Q: What does HSE06 give for a (110) slab of Mg2AuAg (approximately 9 Å thick)?
A: The density of states within about 0.2 eV of the Fermi level is 0.293 states/eV per atom.

Task: estimate the PBEsol result for neutral V_La (20-fold site) in La3Ag2Al7 [R-3m, no. 166] (48-atom host supercell).
Answer: density of states within about 0.4 eV of the Fermi level 0.451 states/eV per atom

Q: What does TASK give for Co substituting for Ni (next to 4 Fe, 4 Mn and 4 Ni) in MnFe5Ni4 [P4/mmm] (12.5% Co)?
A: The density of states within about 0.4 eV of the Fermi level is 0.625 states/eV per atom, the spin polarisation near the Fermi level is -60.01 %, the net spin moment of the cell is 41.4 μB and the largest spin moment on one atom is 3.513 μB.

Q: What does HSE06 give for a (0001) slab of Ba3Sr3Ca [P63/m, no. 176] (13.7 Å thick film)?
A: The calculated band gap is 0.0 eV.

Task: estimate the DD-RSH-CAM result for Co_Pt in HfZr2Pt4Sb4 [Fmm2, no. 42] (substituted fraction x = 1/12) (remark: doubtful).
Answer: calculated gap between filled and empty levels 0.000 eV, net spin moment of the cell 1 μB and largest spin moment on one atom 2.001 μB

Q: What does rMS-RPBEl give for a (100) slab of Ba3AuAg3 [C2/m, no. 12] (11.2 Å thick film)?
A: The density of states within about 0.2 eV of the Fermi level is 0.606 states/eV per atom.

Task: estimate the r²SCAN+rVV10 result for SrTl2S2 [R-3m].
Answer: elastic constant C44 24.44 GPa and Poisson's ratio (Hill average) 0.256

Task: estimate the PET-OMat-S (machine-learned potential) result for a (0001) slab of Fe7Co2 [P-3m1, no. 164] (21.8 Å thick film).
Answer: surface energy 2.8 J/m2

Q: What does r2SCAN give for Ca4Bi4O8I3Br [Cm] (remark: doubtful: it includes the strain energy of another functional's geometry)?
A: The energy of formation is -2.1 eV/atom.

Q: What does MS-PBEl give for LaTa2Ru3 [P4/mmm, no. 123]?
A: The density of states within about 0.4 eV of the Fermi level is 0.578 states/eV per atom.

Task: estimate the r2SCAN result for ScNi4Cu [F-43m].
Answer: density of states within about 0.4 eV of the Fermi level 0.912 states/eV per atom

Task: estimate the r2SCAN result for Si_N (6-fold site) in ZnWN2 [P63mc, no. 186] (Si doping level: 25%).
Answer: density of states within about 0.4 eV of the Fermi level 0.320 states/eV per atom

Q: What does HSE06 give for the (11-20) surface of Sr2ScBiO6 [R-3] (5.8 Å film)?
A: The calculated band gap is 3.0 eV.

Q: What does r2SCAN give for Ge substituting for S (site 1 of 3) in AgCd2GaS4 [Pmn21] (1 in 16)?
A: The lattice constant a is 8.279 Å, the lattice constant b is 7.060 Å, the lattice constant c is 6.494 Å, the mean distance from the doped site to its 4 nearest neighbours is 2.589 Å and the change in volume per atom is 1.072 %.

Task: estimate the r2SCAN result for Y2Cr3Al [R-3m, no. 166] (remark: doubtful: it includes the strain energy of another functional's geometry).
Answer: energy of formation 0.4 eV/atom

Task: estimate the optPBE-vdW result for Bi substituting for Sn (site 1 of 2) in Ba4Sn3O10 [I4/mmm] (1 in 6).
Answer: calculated gap between filled and empty levels 0.000 eV

Task: estimate the r2SCAN result for Cd_Hg in Cs2CrHg2Br4 [I4/mmm, no. 139] (substituted fraction x = 1/8).
Answer: net spin moment of the cell 16 μB and largest spin moment on one atom 3.627 μB

Task: estimate the r²SCAN+rVV10 result for thortveitite-type indium pyrosilicate.
Answer: volume 12 Å³/atom
In the lab, it shows a volume of 11.89 Å³/atom (300 K, diffraction).

Q: What does r2SCAN give for VPO4F [C2/c, no. 15]?
A: The calculated widest gap near the Fermi level is 1.198 eV and the calculated gap between filled and empty levels is 0.749 eV.

Q: What does r2SCAN give for the (110) surface of V3Cr2Ru [P4/mmm] (6.2 Å film)?
A: The surface energy is 3.3 J/m2.

Q: What does TPSS give for Mn_Li (site 2 of 2) in antifluorite Li6CoO4 (Mn doping level: 8.33%) (remark: doubtful: the moment doesn't fit the electron count, so bands are partly filled on this k-mesh)?
A: The net spin moment of the cell is 8.136 μB and the largest spin moment on one atom is 3.537 μB.

Task: estimate the r²SCAN+SOC result for radium difluoride (RaF2) [Fm-3m, no. 225].
Answer: volume 22 Å³/atom
When it is measured, the volume is 21.65 Å³/atom (diffraction).

Q: What does r2SCAN give for Sn_P (site 6 of 6) in In4Ga3P6As [Imm2, no. 44] (substituted fraction x = 1/12)?
A: The lattice constant a is 4.109 Å, the lattice constant b is 4.037 Å, the lattice constant c is 40.98 Å, the mean distance from the doped site to its 4 nearest neighbours is 2.664 Å and the change in volume per atom is 2.491 %.

Task: estimate the HSE06 result for Ge_P in a sheet of CaPS3 (substituted fraction x = 1/6) (remark: doubtful: the cell's symmetry or starting geometry may have kept it from a lower structure).
Answer: ionization energy 7.4 eV